crystal, space group, system, theory, remark, result, experiment
Na2LiPSe4, I-4, -, mBJ, -, photon energy at which the absorption coefficient reaches 10 μm⁻¹ 3.908 eV; reflectivity at 589 nm 14.01 %; optical constant n at 589 nm 2.196; imaginary refractive index (589 nm) 0.000; optical constant n at 193 nm 2.087; imaginary refractive index (193 nm) 0.528, -
monoclinic BaGeAs2O8, C2/m, (001) in-plane biaxial strain of -0.8%, HSE12, -, photon energy at which the absorption coefficient reaches 10 μm⁻¹ 6.925 eV; reflectivity at 589 nm 7.070 %; optical constant n at 589 nm 1.724; imaginary refractive index (589 nm) 0.000; optical constant n at 193 nm 2.002; imaginary refractive index (193 nm) 0.054, -
trigonal InAl5P2As4, P3m1, -, r²SCAN, -, photon energy at which the absorption coefficient reaches 10 μm⁻¹ 2.981 eV; reflectivity at 589 nm 28.36 %; optical constant n at 589 nm 3.277; imaginary refractive index (589 nm) 0.070; optical constant n at 193 nm 1.500; imaginary refractive index (193 nm) 2.813, -
monoclinic AgGaSO, C2, -, r²SCAN, doubtful: a label or description may not fit the structure that was computed, photon energy at which the absorption coefficient reaches 10 μm⁻¹ 2.975 eV; reflectivity at 589 nm 19.39 %; optical constant n at 589 nm 2.561; imaginary refractive index (589 nm) 0.171; optical constant n at 193 nm 2.173; imaginary refractive index (193 nm) 1.251, -
tetragonal cadmium gallium telluride, P-42m, -, r²SCAN, -, photon energy at which the absorption coefficient reaches 10 μm⁻¹ 2.154 eV; reflectivity at 589 nm 30.99 %; optical constant n at 589 nm 3.452; imaginary refractive index (589 nm) 0.434; optical constant n at 193 nm 1.442; imaginary refractive index (193 nm) 2.285, CdGa2Te4 (I-4): refractive index = 3 (spectroscopic ellipsometry)
orthorhombic MgInCl5, Immm, -, GGA-PBEsol, -, photon energy at which the absorption coefficient reaches 10 μm⁻¹ 2.984 eV; reflectivity at 589 nm 12.82 %; optical constant n at 589 nm 2.115; imaginary refractive index (589 nm) 0.017; optical constant n at 193 nm 1.842; imaginary refractive index (193 nm) 0.860, -
trigonal CaSn2S3, P-3m1, -, r²SCAN, -, photon energy at which the absorption coefficient reaches 10 μm⁻¹ 2.055 eV; reflectivity at 589 nm 37.87 %; optical constant n at 589 nm 4.132; imaginary refractive index (589 nm) 0.517; optical constant n at 193 nm 1.135; imaginary refractive index (193 nm) 1.995, -
ScHSSe, Cmc21, +3% biaxial strain in the (010) plane, HSEsol, -, photon energy at which the absorption coefficient reaches 10 μm⁻¹ 3.065 eV; reflectivity at 589 nm 18.43 %; optical constant n at 589 nm 2.504; imaginary refractive index (589 nm) 0.000; optical constant n at 193 nm 1.661; imaginary refractive index (193 nm) 1.365, -
AgH2OCl, Pmma, -1% biaxial strain in the (001) plane, DD-r2SCANH, -, photon energy at which the absorption coefficient reaches 10 μm⁻¹ 6.446 eV; reflectivity at 589 nm 6.772 %; optical constant n at 589 nm 1.704; imaginary refractive index (589 nm) 0.000; optical constant n at 193 nm 2.109; imaginary refractive index (193 nm) 0.145, -
2H-tungsten telluride, -, +1.5% [11-20] uniaxial strain, LDA, doubtful, photon energy at which the absorption coefficient reaches 10 μm⁻¹ 1.338 eV, -
cubic HgMoF6, Fm-3m, -, rev-vdW-DF2, -, photon energy at which the absorption coefficient reaches 10 μm⁻¹ 4.454 eV; reflectivity at 589 nm 5.210 %; optical constant n at 589 nm 1.591; imaginary refractive index (589 nm) 0.000; optical constant n at 193 nm 0.743; imaginary refractive index (193 nm) 0.793, -
tetragonal sulfuric anhydride, P-42_1c, -, HSE06+D3(BJ), -, photon energy at which the absorption coefficient reaches 10 μm⁻¹ 8.609 eV; reflectivity at 589 nm 5.409 %; optical constant n at 589 nm 1.606; imaginary refractive index (589 nm) 0.000; optical constant n at 193 nm 1.766; imaginary refractive index (193 nm) 0.000, -